DFT results

PTaO4 (Cm) by DD-PBE0 => calculated lowest direct bandgap 4.025 eV
BaSbO3 (R-3), on the lattice of BaBiO3 by DFT-LDA => calculated lowest direct bandgap 1.645 eV; vs experiment: unstrained BaSbO3 (breathing-distorted cubic perovskite, Fm-3m): smallest direct gap = 2.54 eV (powder, 300 K, diffuse reflectance spectroscopy)
Bi4Sb2S3 (P-3m1) by HSE06+D3 => calculated lowest direct bandgap 0.934 eV
Li2Be2PAs (P4mm) by WC => calculated lowest direct bandgap 1.412 eV